Calculated properties

Task: estimate the DFT (PBE) result for Chevrel-phase LaMo6S8.
Answer: volumetric mass density 5.71 g/cm³, signed distance to the hull of all other phases (positive above) -25 meV atom⁻¹, atomization energy per atom 5.41 eV/atom and N(EF) 0.45 per eV per atom

Task: estimate the r2SCAN+rVV10 result for U3MoSb5 (P63/mcm).
Answer: cell volume per atom 25.1 Å³/atom

Task: estimate the DFT (PBE) result for Ca2ZnSb2 (Ibam).
Answer: volumetric mass density 4.50 g/cm³, signed distance to the hull of all other phases (positive above) 17 meV atom⁻¹, atomization energy per atom 2.85 eV/atom and N(EF) 0.077 per eV per atom

Q: What does DFT (r2SCAN) give for HfFeP (Pnma) (without spin polarization)?
A: The volumetric mass density is 10.95 g/cm³, the atomization energy per atom is 5.73 eV/atom and the N(EF) is 0.724 per eV per atom.

Task: estimate the DFT (r2SCAN) result for Mg3Sc2Si3O12 (P21/c).
Answer: cell volume per atom 11.2 Å³/atom

Task: estimate the r2SCAN+rVV10 result for gamma-CsPbI3 (Pnma).
Answer: G 7 GPa and E 17 GPa

Q: What does r2SCAN+rVV10 give for K3ZnH5 (I4/mcm)?
A: The ΔEf is -0.33 eV/atom.

Task: estimate the r2SCAN+rVV10 result for K5AuSb2 (R-3m).
Answer: K0 19 GPa

Q: What does DFT (PBEsol) give for Ta2Ni9Zn (P-3m1)?
A: The calculated band-gap energy is 0.00 eV.

Q: What does DFT (PBE) give for LaFeO4 (I41/amd)?
A: The maximum magnetic moment on an individual atom is 1.89 μB, the μ0M is 0.00 T and the magnetic energy difference ΔE = E_other − EFM (lowest-energy other order) is -23 meV per magnetic atom.

Task: estimate the DFT (r2SCAN) result for Fe3AlO6 (Ima2).
Answer: maximum magnetic moment on an individual atom 3.78 μB, μ0M 0.00 T and magnetic energy difference ΔE = E_other − EFM (lowest-energy other order) -322 meV per magnetic atom

Task: estimate the DFT (r2SCAN) result for EuMgAs2 (P63/mmc).
Answer: magnetic moment 0.00 μ_B/atom

As measured, CsVCl3 (P63/mmc) has a volume of 27.28 Å³/atom (diffraction).
Q: What does DFT (PBE) give for hexagonal perovskite CsVCl3?
A: The cell volume per atom is 28.7 Å³/atom.

Task: estimate the DFT (r2SCAN) result for witherite (BaCO3).
Answer: calculated smallest direct band-gap energy Eg,dir 5.00 eV

Task: estimate the DFT (r2SCAN) result for SrCo2H6 (Pmma).
Answer: volumetric mass density 4.35 g/cm³, signed distance to the hull of all other phases (positive above) 27 meV atom⁻¹, atomization energy per atom 3.06 eV/atom and N(EF) 0.15 per eV per atom

Task: estimate the DFT (r2SCAN) result for BaPa2O6 (P4/mmm).
Answer: ΔEf -3.76 eV/atom

Q: What does DFT (r2SCAN) give for HfCdAs2 (P-4m2)?
A: The calculated band-gap energy is 0.98 eV.

Task: estimate the HSEsol result for CuPS (Cc).
Answer: cell volume per atom 16.9 Å³/atom

Q: What does DFT (r2SCAN) give for Sr3OsN3 (P63/m)?
A: The magnetic moment is 0.00 μ_B/atom.

Task: estimate the r2SCAN+rVV10 result for Eu2TeBr2 (P-3m1).
Answer: volumetric mass density 5.70 g/cm³, signed distance to the hull of all other phases (positive above) 40 meV atom⁻¹ and atomization energy per atom 4.20 eV/atom

Q: What does hybrid DFT (HSE06) give for CdB2O4 (P21/c)?
A: The calculated band-gap energy is 5.10 eV.

Q: What does DFT (r2SCAN) give for NaFeSe2 (I-42d)?
A: The ΔEf is -0.77 eV/atom.

Q: What does DFT (PBE) give for PrSeI (Pnma) (remark: 4f levels left out)?
A: The calculated band-gap energy is 2.10 eV.

Task: estimate the r2SCAN+U result for CsBiCoO4 (P1).
Answer: ΔEf -1.18 eV/atom